First-principles data

ZrSn2Se6 (space group C2/m) was studied in rev-vdW-DF2, where its V/N equals 26.7 A^3/atom.
Within MACE-MPA-0 (machine-learned potential), Al2B2GaN5 (space group Cm) is found to have a formation energy of -0.92 eV/atom.
Within OFR2, AgMgSc2 (space group Fm-3m) is found to have a density of states within about 0.2 eV of the Fermi energy of 0.892 states/eV per atom and an average Fermi velocity of 3.328 10⁵ m/s.
HfTeHBr (space group R3m) was studied in vdW-DF3-opt1, where its V/N equals 20.5 A^3/atom.
Ga3La2Y (space group P4/mmm) was studied in MACE-MPA-0 (machine-learned potential), where its formation energy equals -0.60 eV/atom.
Bi3S3SbTe3 (space group Pm) was studied in r2SCAN+D3(BJ), where its calculated direct band gap equals 0.657 eV.
Experiment gives GeMgO3 (C2/c) a volume of 10.88 Å³/atom (293 K, diffraction). Within PET-MAD-S 1.6 (machine-learned potential), post-perovskite GeMgO3 is found to have a V/N of 9.1 A^3/atom.
Within DFT-PBEsol, ordered In0.6Al0.4As0.2Sb0.8 (space group R3m) (-0.5% (0001) biaxial strain) is found to have a V/N of 30.8 A^3/atom.
ordered Mg0.5Zn0.5S0.75Te0.25 (space group Amm2) (uniaxial strain ε = -2.4% along [010]) was studied in DFT-r2SCAN, where its static k value equals 8.1.
Within DFT-r2SCAN, ordered Ga0.4Al0.6N (space group Imm2) (at 10 GPa) is found to have a lowest zone-center optical phonon frequency (negative if imaginary) of 135.1 cm^-1, a directionally averaged lattice thermal conductivity κL at 300 K of 131.2 W m-1 K-1 and an average lattice thermal conductivity of the isotopically pure crystal at 300 K of 140.0 W m-1 K-1.
Within GLLB-SC, ordered Ba0.5Ca0.5Te (space group R3m) is found to have a calculated direct band gap of 3.762 eV.
Within DFT-r2SCAN, ordered Ba0.5Sr0.5Au2O2 (space group I-4m2) is found to have an average electron effective mass of 0.20 mₑ.